{"compound": "fibrous red phosphorus (P)", "method": "r2SCAN+rVV10", "shear modulus [GPa]": 13.1, "Young's modulus [GPa]": 32.6, "Poisson ratio": 0.24, "density [g/cm³]": 2.32, "hydrostatic bulk modulus [GPa]": 13.5, "universal anisotropy index": 8.2, "expt.": "P (A17 orthorhombic, Cmce): bulk modulus 29.8 GPa (300 K, high-pressure powder XRD in diamond anvil cell); P (molecular P4): density 1.82 g/cm³; P (white, I-43m): shear modulus 1.77 GPa, Young's modulus 4.61 GPa, Poisson's ratio 0.335"}